[r2SCAN] rhombohedral Li6Sr2PbO6 [#148]: atomic volume = 12.0 A^3/atom
[r2SCAN] orthorhombic Mn5Rh4Au4Sn [#65]: atomic volume = 15.6 A^3/atom
[r2SCAN] orthorhombic PaPt2Ga [#62], NM calculation: atomic volume = 18.6 A^3/atom
[r2SCAN] Ti9Ru15Ge8 [Amm2]: atomic volume = 13.9 A^3/atom
[r²SCAN+U] α-MnSO4: atomic volume = 12.1 A^3/atom; vs observed: volume 12.09 Å³/atom (diffraction)
[r²SCAN+rVV10] Cd3SnTe5 [P1]: atomic volume = 34.8 A^3/atom
[r2SCAN] NdCuGe [I41md]: atomic volume = 20.9 A^3/atom
[r2SCAN] rhombohedral Mn5Fe2Co12 [#146]: atomic volume = 11.6 A^3/atom
[r2SCAN] monoclinic Co4Sc3Cr2V3O16 [#4]: atomic volume = 10.9 A^3/atom
[r2SCAN] AlZr2O4(AsO4) [I-4]: atomic volume = 10.3 A^3/atom
[r²SCAN+U+rVV10] monoclinic Cu12Al13Ge3O31(OH) [#6]: atomic volume = 9.9 A^3/atom
[HSE06] trigonal Ca2VO3 [#164]: atomic volume = 12.3 A^3/atom